First-principles data

| crystal | space group | system | functional | result | lab value |
|---|---|---|---|---|---|
| Co3MoPt4 | I4/mmm, #139 | - | DFT-r2SCAN | magnetic moment per atom 0.87 μB per atom | - |
| Zn2Sn2Ge2P2BiAs | P1 | 1 + 1 superlattice | DFT-HSE06 | ΔEf 0.03 eV per atom | - |
| BaCaSeTe | P2_1/m, #11 | - | DFT-r2SCAN | computed band gap Eg 1.88 eV | - |
| In3Ga3As2Sb4 | C222 | 2 + 2 superlattice | MACE-MPA-0 (machine-learned potential) | ΔEf 0.02 eV per atom | - |
| CuO | P4_2/mmc, #131 | - | WC | V/N 10.7 Å³ per atom | CuO (C2/c): volume = 9.85 Å³/atom (diffraction) |
| Al2AsBiCs2H2 | P3m1, #156 | m/n superlattice, m = 2, n = 2 | TPSS | V/N 27.9 Å³ per atom | - |
| CuHg2GaSe2S2 | Fmm2 | 1 + 1 superlattice | DFT-r2SCAN | mass density 6.609 g cm⁻³; average nearest-neighbor distance 2.407 Å; lattice parameter a 7.969 Å; b-axis length 8.117 Å; c 11.75 Å; average bond length from Se to its 4 closest atoms 2.548 Å | - |
| B3NbTa | C2/m, #12 | m/n superlattice, m = 2, n = 2 | r2SCAN-L | density of states within about 0.4 eV of the Fermi energy 0.279 states/eV per atom | - |
| Hf2RuTa2W | P4/mmm, #123 | m/n superlattice, m = 1, n = 1 | MACE-MPA-0 (machine-learned potential) | GH 61.34 GPa; polycrystalline Young's modulus (Hill) 166.8 GPa; C11 327.1 GPa; C12 138.1 GPa; C13 140.4 GPa; C33 292.2 GPa | - |
| GaNiZn | P4_2/mmc, #131 | - | PET-OMat-S (machine-learned potential) | V/N 15.3 Å³ per atom | - |
| CaLaGa4 | F-43m | - | TM | density of states within about 0.4 eV of the Fermi energy 0.539 states/eV per atom | - |
| Sc3CuPt | P2/m | 1 + 1 superlattice | DFT (LDA) | density of states within about 0.4 eV of the Fermi energy 0.963 states/eV per atom | - |